orthorhombic PdZr (Cmcm) | rev-vdW-DF2 | volume: 18.9 Å³ per atom
B1 rubidium fluoride | PBE | volume: 23.7 Å³ per atom [lab value: volume = 22.43 Å³/atom (diffraction)]
orthorhombic antimony selenoiodide (Pnma) | PBE | calculated energy band gap: 1.38 eV [lab value: band gap = 1.7 eV]
cubic sodium iodide (Fm-3m) | PBE+D3 (remark: without LO-TO splitting) | ω_max(Γ): 128 cm⁻¹ [lab value: NaI (Fm-3m): highest zone-centre phonon = 115 cm⁻¹ (film, far-infrared transmission)]
cubic perovskite potassium manganese trifluoride | vdW-DF-cx | stiffness matrix element C33: 114 GPa | stiffness matrix element C44: 24.4 GPa | stiffness matrix element C66: 24.4 GPa [lab value: C44 = 25.6 GPa (cubic, single crystal, Brillouin scattering)]
chalcopyrite lithium gallium telluride | HSE06+D3 | calculated energy band gap: 2.42 eV [lab value: band gap = 2.31 eV (chalcopyrite)]
β-potassium hexafluoroaluminate | revPBE+D3 | volume: 16.0 Å³ per atom
CaTa2O6 (Pnma) | HSE06 | lattice parameter along the a axis: 11.098 angstrom | b: 7.507 angstrom | c-axis length: 5.379 angstrom [lab value: a = 11.068, b = 7.505, c = 5.378 Å (diffraction, on the paper's own axes)]